{"compound": "Hf2ZrTiO8", "space_group": "Imm2", "method": "GGA-PBEsol", "volume [Å³ per atom]": 11.9}
{"compound": "AgTlO2", "space_group": "R-3m", "method": "r2SCAN+D4", "volume [Å³ per atom]": 16.1}
{"compound": "Ba8Cu3Au3Zn2", "space_group": "Fmm2", "method": "GGA-PBEsol", "volume [Å³ per atom]": 32.3}
{"compound": "Ba2SbSnP", "space_group": "P21/m", "method": "GGA-PBEsol", "volume [Å³ per atom]": 36.5}
{"compound": "Ti2WRu", "space_group": "P4/mmm", "method": "MACE-MPA-0 (machine-learned potential)", "volume [Å³ per atom]": 15.3}
{"compound": "plutonium selenide", "space_group": "Fm-3m", "method": "rMS-RPBEl", "volume [Å³ per atom]": 24.8, "experimental value": "volume 24.05 Å³/atom (diffraction)"}
{"compound": "Cs5CuAs2", "space_group": "R-3m", "method": "GGA-PBEsol", "volume [Å³ per atom]": 37.0}
{"compound": "FrPbCO3F", "space_group": "P-6m2", "method": "r²SCAN", "volume [Å³ per atom]": 18.5}
{"compound": "NiPd2Zn3", "space_group": "P4/mmm", "method": "SG4", "volume [Å³ per atom]": 13.0}
{"compound": "NaAcPb2S4", "space_group": "I-4m2", "method": "GGA-PBEsol", "volume [Å³ per atom]": 25.9}
{"compound": "Sr3GeO", "space_group": "Imma", "method": "r²SCAN", "volume [Å³ per atom]": 25.8, "experimental value": "Sr3GeO (Pnma): volume 25.73 Å³/atom (diffraction)"}
{"compound": "ZrSe3", "space_group": "P21/m", "method": "r2SCAN+rVV10", "volume [Å³ per atom]": 24.1, "experimental value": "volume 23.89 Å³/atom (diffraction)"}
{"compound": "Co4P4TeSe3", "space_group": "Pc", "method": "HSE", "volume [Å³ per atom]": 15.1}
{"compound": "Be2GeSiP4", "space_group": "I-4", "method": "HSE", "volume [Å³ per atom]": 16.9}
{"compound": "Ta2RuNi5", "space_group": "Cmmm", "method": "SevenNet-l3i5 (machine-learned potential)", "volume [Å³ per atom]": 12.9}
{"compound": "Ir4Pt4Cu3Ni3", "space_group": "P1", "method": "PET-OMat-S (machine-learned potential)", "volume [Å³ per atom]": 13.6}